NbAs (I4_1md) was studied in PW91, where its atomic volume equals 18 Å^3/atom. In the lab, it shows a volume of 17.39 Å³/atom (diffraction).

NiAgCo (P3m1) (-1.5% uniaxial deformation along [0001]) was studied in vdW-DF (remark: doubtful), where its atomic volume equals 14 Å^3/atom.

Within PBE+D3(BJ), MoTiS2Te2 (P-6m2) ((0001) biaxial strain, ε = +1.5%) is found to have an atomic volume of 21 Å^3/atom.

Within PBE+D3(BJ), ReMoS4 (P-6m2) (external pressure of 1.5 GPa) is found to have an atomic volume of 17 Å^3/atom.